Computed values

In experiments on unstrained SiC (P63mc), the volume is 10.34 Å³/atom (diffraction). GFN1-xTB (tight binding) gives 2H-SiC in P63mc (-0.75% biaxial strain in the (0001) plane) a volume of 11.2 Å³/atom.
MACE-MPA-0+D3(BJ) (machine-learned potential) gives ordered Hg0.5Zn0.5Se in P63mc a volume of 26.0 Å³/atom.
r²SCAN+rVV10 predicts that ordered IrSi0.25Ge0.75 in Cm has a volume of 15.8 Å³/atom.
rev-vdW-DF2 gives CoBr2 in P-3m1 a volume of 23.6 Å³/atom.
LDA gives ordered Si0.5Ge0.375Sn0.125 in Pmm2 a volume of 22.2 Å³/atom.
PET-OMAD-S (machine-learned potential) predicts that AuBiTeSe in R3m has a volume of 25.3 Å³/atom.
PET-OMat-S (machine-learned potential) gives La2MnFeO6 in Fm-3m a volume of 12.1 Å³/atom.
As measured, KNbO3 (P4mm) has a volume of 12.98 Å³/atom (diffraction). PBE gives rhombohedral potassium niobate in R3m a volume of 13.4 Å³/atom.
In experiments on unstrained Au (P63/mmc), the volume is 17.77 Å³/atom (diffraction). EAM (force field) gives 2H-gold (ε_biax = -1.6% in the (11-20) plane) a volume of 16.7 Å³/atom.
LDA gives CdSnO2 in P4mm a volume of 16.2 Å³/atom.
Experiment gives unstrained Ti (P63/mmc) a volume of 17.66 Å³/atom (diffraction). MEAM (force field) predicts that α-Ti in P63/mmc (-2.4% biaxial strain in the (10-10) plane) has a volume of 17.2 Å³/atom.
PBEsol predicts that GaSbP6 in R3m (ε_biax = -1% in the (0001) plane) has a volume of 18.6 Å³/atom.
In experiments on LiGaSiO4 (R3), the volume is 11.64 Å³/atom (diffraction). MACE-MPA-0 (machine-learned potential) predicts that LiGaSiO4 in C2/m has a volume of 9.8 Å³/atom.
PBEsol predicts that Zr2CN in P4/mmm (+1.5% uniaxial strain along [100]) has a volume of 12.4 Å³/atom.
MACE-MPA-0 (machine-learned potential) gives ordered GeZr0.5Ti0.5O3 in Amm2 a volume of 13.8 Å³/atom.
In experiments on Pt3Zn (Pm-3m), the volume is 14.75 Å³/atom (diffraction). r2SCAN gives L12 Pt3Zn in Pm-3m a volume of 14.8 Å³/atom.
SevenNet-0+D3(BJ) (machine-learned potential) gives NaLaSn2O6 in Fm-3m (under 5 GPa) a volume of 12.9 Å³/atom.
In the lab, PbTiO3 (P4mm) shows a volume of 12.66 Å³/atom (90 K, diffraction). PBE gives cubic lead titanate in Pm-3m (initialized in Pm-3m symmetry) a volume of 12.5 Å³/atom.
PBEsol gives MoCo in P4/mmm a volume of 12.5 Å³/atom.
PBEsol gives ordered W0.5Mo0.5 in Cmmm a volume of 15.5 Å³/atom.
PBE predicts that NiHI in P63/mmc has a volume of 18.1 Å³/atom.
PET-OMat-S (machine-learned potential) gives RhAl in P3m1 a volume of 14.7 Å³/atom.
r2SCAN gives TaNbO5 in Pmm2 a volume of 13.9 Å³/atom.
MACE-MPA-0 (machine-learned potential) predicts that ordered W2Ga0.5Al0.5C in P-6m2 has a volume of 13.2 Å³/atom.
In the lab, unstrained ThPd (Pnma) shows a volume of 24.25 Å³/atom (diffraction). r2SCAN predicts that ThPd in Pnma (ε_biax = +0.5% in the (001) plane) has a volume of 24.5 Å³/atom.
In experiments on unstrained Al2Se3 (Cc), the volume is 24.63 Å³/atom (diffraction). PBE+D4 gives Al2Se3 (aluminum selenide) in R3 (ε_biax = +2.25% in the (0001) plane) a volume of 25.2 Å³/atom.
Experiment gives ZnS (P63mc) a volume of 19.76 Å³/atom (10-layer polytype, diffraction). PBEsol gives 10H-zinc sulfide a volume of 19.2 Å³/atom.
PET-OMat-S+D3(BJ) (machine-learned potential) predicts that In2PAs in Pmn21 has a volume of 27.0 Å³/atom.
PBE predicts that ordered Sn0.125Ge0.125Si0.75 in P-42m (+2.25% [110] uniaxial strain) has a volume of 22.8 Å³/atom.
Stillinger-Weber (force field) gives Hg2Zn3S2Se3 in R3m a volume of 23.7 Å³/atom.
AM05 gives TiSn3S6Se2 in Cm a volume of 23.5 Å³/atom.
PBEsol predicts that LaLuAl2O6 in I-42m (+2% biaxial strain in the (001) plane) has a volume of 10.7 Å³/atom.